compound & space group & theory & mean atomic volume [Å³ per atom] & experimental value \\
\hline
delafossite PdCoO₂ & R3̄m & SevenNet-0 (machine-learned potential) & 11.9 & - \\
B1 lead sulphide & - & PBEsol & 25.6 & volume 25.98 Å³/atom (200 K, diffraction) \\
Ga2AsSb & Cm & PET-MAD-S 1.6 (machine-learned potential) & 25.8 & - \\
zinc telluride & - & PBE+U+D3(BJ) & 28.3 & volume 28.22 Å³/atom (diffraction) \\
tetragonal KAgO & I4/mmm & LDA & 20.4 & volume 22.40 Å³/atom (diffraction) \\
orthorhombic Ti₃WCN & Imm2 & PBE & 12.9 & - \\
monoclinic ordered InTe₀.₅Se₀.₅ & Cm & PBE+D3(BJ) & 32.0 & - \\
Ta2HfNbCo6Ga2 & P3m1 & PBE & 13.6 & - \\
orthorhombic Ca₃NAs & - & PBEsol & 21.0 & volume 21.54 Å³/atom (diffraction) \\
orthorhombic Ta₃ZrNb₂Sn₂ & Pmm2 & PBE & 19.6 & - \\
IrCo4 & C2/m & PBE & 11.7 & - \\
trigonal ordered TaSe₀.₅S₁.₅ & P3m1 & PBE+D3(BJ) & 19.1 & - \\
tetragonal ordered Mg₀.₅Zn₀.₅F₂ & P4̄2₁m & PBEsol & 11.4 & - \\
monoclinic AlInGa₆P₂As₆ & Cm & PET-OMat-S (machine-learned potential) & 23.7 & - \\
In4GaP5 & R3m & PBEsol & 24.3 & - \\
Ca2Pd3AuSi4 & C222 & PBEsol & 17.4 & - \\
anhydrous sodium sulfate-V & - & MACE-MPA-0 (machine-learned potential) & 13.3 & volume 12.67 Å³/atom (diffraction) \\
tetragonal Ti₂NbN₃ & I4/mmm & PBE & 10.0 & - \\
rhombohedral AgAl & R3̄m & PBE & 17.0 & volume 17.18 Å³/atom (diffraction) \\
rhombohedral Ga₂AlInO₆ & R3 & PBEsol & 10.2 & - \\
hexagonal niobium(IV) oxide & P6₃/mmc & PBE+D3(BJ) & 12.0 & NbO2 (I41/a): volume 11.69 Å³/atom (diffraction) \\
Ta7NbC2N2 & Pm & PBEsol & 13.4 & - \\
tetragonal RuCoSi₂ & P4/mmm & PBEsol & 11.4 & - \\
MgO & Fm-3m & MACE-MPA-0+D3(BJ) (machine-learned potential) & 9.3 & volume 9.35 Å³/atom (300 K, diffraction) \\